First-principles data

SrAlTcO6 [P312] / DFT-r2SCAN (remark: without LO-TO splitting) / maximum zone-center phonon frequency (no LO-TO splitting) 791 1/cm
pyrite FeS2 / DFT-r2SCAN (remark: without LO-TO splitting) / maximum zone-center phonon frequency (no LO-TO splitting) 448 1/cm [expt.: highest zone-centre phonon 430 cm⁻¹ (pyrite, cubic, single crystal, 300 K, micro-Raman)]
Sc2(CN2)3 [R32] / DFT-r2SCAN (remark: without LO-TO splitting) / maximum zone-center phonon frequency (no LO-TO splitting) 2082 1/cm
Na3AsS3 [P213] / r2SCAN+rVV10 (remark: without LO-TO splitting) / maximum zone-center phonon frequency (no LO-TO splitting) 374 1/cm
rhombohedral KNbO3 / DFT-r2SCAN (remark: without LO-TO splitting) / maximum zone-center phonon frequency (no LO-TO splitting) 591 1/cm [expt.: highest zone-centre phonon 600 cm⁻¹ (A1(TO) frequency)]
Na2CO3 [#59] / DFT-r2SCAN (remark: without LO-TO splitting) / maximum zone-center phonon frequency (no LO-TO splitting) 1571 1/cm [expt.: Na2CO3 (C2/m): highest zone-centre phonon 1425 cm⁻¹ (film, 80 K, infrared absorption)]
Ge2SiO6 [P-31m] / DFT-r2SCAN (remark: without LO-TO splitting) / maximum zone-center phonon frequency (no LO-TO splitting) 795 1/cm
post-perovskite NaMgF3 / DFT-r2SCAN (remark: without LO-TO splitting) / maximum zone-center phonon frequency (no LO-TO splitting) 503 1/cm
sodium strontium tin selenide (Na2SrSnSe4) [#42] / r2SCAN+rVV10 (remark: without LO-TO splitting) / maximum zone-center phonon frequency (no LO-TO splitting) 241 1/cm
sodium silver bromide (Na3AgBr4) [#221] / r2SCAN+rVV10 (remark: without LO-TO splitting) / maximum zone-center phonon frequency (no LO-TO splitting) 174 1/cm
rubidium sodium zinc telluride (RbNaZnTe2) [#12] / r2SCAN+rVV10 (remark: without LO-TO splitting) / maximum zone-center phonon frequency (no LO-TO splitting) 238 1/cm
Zn2(NO3)Cl3 [C2] / r2SCAN+rVV10 (remark: without LO-TO splitting) / maximum zone-center phonon frequency (no LO-TO splitting) 1470 1/cm
AgC4N3 [#167] / DFT-r2SCAN (remark: without LO-TO splitting) / maximum zone-center phonon frequency (no LO-TO splitting) 2248 1/cm
ordered Ba0.5Ca0.5HfO3 [#105] / DFT-PBEsol (remark: without LO-TO splitting) / maximum zone-center phonon frequency (no LO-TO splitting) 782 1/cm
ordered K0.75Na0.25F [#166] / DFT-r2SCAN (remark: without LO-TO splitting) / maximum zone-center phonon frequency (no LO-TO splitting) 339 1/cm
CsKSn2O3 [Cm] / DFT-r2SCAN (remark: without LO-TO splitting) / maximum zone-center phonon frequency (no LO-TO splitting) 655 1/cm